HgTe (mercury telluride) (P4₂/mnm) | TM | atomic volume: 36.8 A^3/atom [experiment: HgTe (F-43m): volume 33.85 Å³/atom (diffraction)]
FeSe (P63/mmc) | LDA+SOC | net magnetic moment μ: 0.75 μB/atom
Au₂CdZn (I4/mmm) | SCAN (remark: doubtful: it includes the strain energy of another functional's geometry) | energy per atom referenced to the P4/mmm structure: 51.37 meV atom⁻¹
Mg2PbSnTe4 (P2/m) | PET-OMat-S (machine-learned potential) | Hill-averaged shear modulus GH: 22.21 GPa | modulus of elasticity (Hill average): 56.62 GPa | Poisson's ratio (Voigt–Reuss–Hill average): 0.275 | polycrystalline longitudinal sound velocity: 3.442 km/s | transverse wave speed cT in a polycrystalline solid: 1.919 km/s | θD^el: 203.7 K
B₂SbAs (P4̄m2) | HSE06 | compression modulus: 126 GPa
Y₂CoPdSi₂ (Pmmn) | PBE | atomic volume: 17.9 A^3/atom
C₁₄H₁₆N₂O₆ (P1̄), 4 GPa | rVV10 (remark: doubtful: the cell isn't fully relaxed) | atomic volume: 7.4 A^3/atom [experiment: C14H16N2O6 (P-1) at ambient pressure: volume 9.51 Å³/atom (298 K, diffraction)]
PuSe (Pm-3m) | r2SCAN (remark: doubtful; without LO-TO splitting) | maximum zone-center phonon frequency (no LO-TO splitting): 115 cm⁻¹
BaCoBi₂ (Cmcm), (001)-layered antiferromagnetic order | PBEsol | near-Fermi-level density of states (DOS, window half-width ≈ 0.4 eV): 0.773 states/eV per atom | largest local spin magnetic moment μ_spin: 0.000 μB | ΔE vs. the FM-initialized calculation: 6.41 meV per Co atom
AlGa3Sn4S4 (Pm) | r²SCAN+rVV10 (remark: doubtful: the cell's symmetry or starting geometry may have kept it from a lower structure) | atomic volume: 24.1 A^3/atom
Ga₅N₃PAs (Imm2) | PBEsol | near-Fermi-level density of states (DOS, window half-width ≈ 0.2 eV): 0.075 states/eV per atom
InGa6P5As2 (R3m) | MACE-MPA-0 (machine-learned potential) (remark: without LO-TO splitting) | maximum zone-center phonon frequency (no LO-TO splitting): 354 cm⁻¹
MgHg2Be2Te5 (R3m), at 1 GPa | PBEsol | atomic volume: 28.6 A^3/atom
InYAl₂N₄ (P3m1), (0001) biaxial strain, ε = -1.5% | LDA | theoretical direct band gap: 1.313 eV
Nb₂Sn₃Ge (Fdd2), uniaxially strained by -1.2% along [001] | PBEsol | near-Fermi-level density of states (DOS, window half-width ≈ 0.4 eV): 0.516 states/eV per atom | strain-induced change in total energy: 1.364 meV atom⁻¹ | uniaxial stress (tension positive): -1.862 GPa
PtNb₂S₆ (P1̄), chemically ordered, Cm | rev-vdW-DF2 | atomic volume: 19.3 A^3/atom
Mg₂Zn₃S₂Se₃ (Imm2) | WC | theoretical VBM–CBM gap: 1.94 eV
Au₉CuAg₂ (Cmmm) | r²SCAN+SOC | near-Fermi-level density of states (DOS, window half-width ≈ 0.4 eV): 0.271 states/eV per atom
V₂WO₈ (P1) | LDA (remark: doubtful: it includes the strain energy of another functional's geometry) | ΔEf: -2.51 eV per atom
Hf₆GeSi (Pm3̄) | PBEsol | atomic volume: 19.1 A^3/atom
Hf₄InC₂As (P6̄m2) | r2SCAN | atomic volume: 16.7 A^3/atom
TiSi2 (Cmmm) | PBEsol | mass per unit volume: 4.018 g/cm^3 | mean nearest-neighbour (NN) spacing: 2.475 Å | lattice parameter along the a axis: 3.527 Å | lattice parameter b: 13.99 Å | unit-cell parameter c: 3.485 Å | average nearest-neighbor distance at the 12-coordinate Si site: 2.797 Å [experiment: TiSi2 (Fddd): density 4.07 g/cm³]
LiSc₂BiO₆ (R3), under biaxial strain of -2.25% in the (0001) plane, other dimensions fixed | r²SCAN+rVV10+SOC | electron effective mass m*: 0.76 m_0
rock-salt HgS (Fm-3m) | r2SCAN | atomic volume: 21.2 A^3/atom [experiment: HgS (F-43m): volume 25.05 Å³/atom (diffraction)]